DFT results

ordered Mg0.75Zn0.25O [#65] (+1% uniaxial deformation along [100]) was studied in GLLB-SC, where its calculated smallest direct gap equals 5.718 eV. Within PBE, ordered ZnSe0.25Te0.75 [#156] is found to have a calculated smallest direct gap of 0.586 eV. Within PW91, yttrium orthoaluminate (YAlO3) [#74] is found to have a calculated smallest direct gap of 4.395 eV. Within rev-vdW-DF2, ordered SnS0.75Se1.25 [#8] is found to have a calculated smallest direct gap of 0.660 eV. Within PBEsol, thortveitite-type In2Ge2O7 [C2/m] is found to have a calculated smallest direct gap of 1.702 eV. Experimentally, it has a band gap of 4.43 eV. Within PBE0@PBE, Cd2ZnTe3 [#156] (remark: doubtful: differences from other cells or methods may come from unequal k-meshes, smearings or other settings) is found to have a calculated smallest direct gap of 2.048 eV. Within HSE06@PBE, willemite-II silicon nitride ([001], [110] shear strain component = +3.38%) is found to have a calculated smallest direct gap of 5.405 eV. As measured, unstrained Si3N4 (Fd-3m) has a band gap of 5.05 eV. W2MoO9 [Cmmm] was studied in PBE0@PBE, where its calculated smallest direct gap equals 3.209 eV. ordered Ti0.25Hf0.75O2 [#65] was studied in B3LYP, where its calculated smallest direct gap equals 4.498 eV. Within HSE06@PBE, ordered Mg0.5Zn0.5O [#166] (+1.6% equibiaxial strain in (0001)) is found to have a calculated smallest direct gap of 4.627 eV. As measured, Mg0.5Zn0.5O (alloy, P63mc) has a band gap of 4.5 eV (film). Within HSE06@PBE, Mg2SnSiO6 [R3] (+3% uniaxial strain along [0001], other dimensions held) is found to have a calculated smallest direct gap of 5.263 eV. Within GW (G0W0 from LDA), cubic strontium titanate is found to have a calculated smallest direct gap of 3.673 eV. Measurements on SrTiO3 (Pm-3m) find a smallest direct gap of 3.85 eV (spectroscopic ellipsometry at room temperature).